DFT results

When AlGaN2 in P3m1 (-2.4% biaxial strain parallel to (10-10)) is calculated with SevenNet-l3i5+D3(BJ) (machine-learned potential), the total energy per atom referenced to zero strain is 14.95 meV/atom and the mean in-plane normal stress in the tension-positive convention is -9.320 GPa.
We ran DFT-LDA on CuAl in P6/mmm (+2.4% axial strain in the [1-100] direction) and found that its density of states N(E) averaged over approximately EF ± 0.2 eV is 0.292 states/eV per atom and its applied uniaxial stress (σ > 0 for tension) is 3.777 GPa.
We ran r2SCAN meta-GGA on K3RbFr2H6 in Cm (remark: doubtful) and found that its electron band mass is 0.45 m0.
Experiment gives SnPt2Sc (Fm-3m) a volume of 17.28 Å³/atom (diffraction). When SnPt2Sc in P4/mmm is calculated with r2SCAN meta-GGA, the V/N is 17.8 Å^3/atom.
When AgYGe2S4 in P2/m is calculated with r2SCAN+rVV10+SOC, the formation energy is -0.87 eV per atom.
We ran DFT-LDA on Sr3OS2 in P-3m1 and found that its bulk modulus K is 67 GPa.
When Hf2Al in P63/mmc is calculated with HSE06 hybrid DFT, the bulk modulus K is 118 GPa.
When GaTaSeCl4 in C2 (-2% axial strain in the [100] direction) is calculated with rVV10, the V/N is 26.7 Å^3/atom.
When AlZr2Zn3Ir6 in Immm is calculated with DFT (PBEsol), the longitudinal wave velocity of the polycrystalline aggregate is 4.898 km/s, the speed of sound (shear waves, polycrystal) is 2.491 km/s and the ΘD (elastic) is 339.4 K.
We ran HSE06 hybrid DFT on Sr4CdHgAs4 in Cm (+0.5% biaxial strain in the (001) plane) and found that its frequency of the lowest Γ-point optical mode (negative values denote imaginary frequencies) is 47.45 cm-1.
When Cu8SF6 in R-3 is calculated with r2SCAN+D4, the V/N is 11.9 Å^3/atom.
When GaIn2Zr in I4/mmm (under an applied pressure of 1 GPa) is calculated with TPSS, the density of states N(E) averaged over approximately EF ± 0.2 eV is 0.300 states/eV per atom and the average electron speed at the Fermi level is 7.246 10⁵ m/s.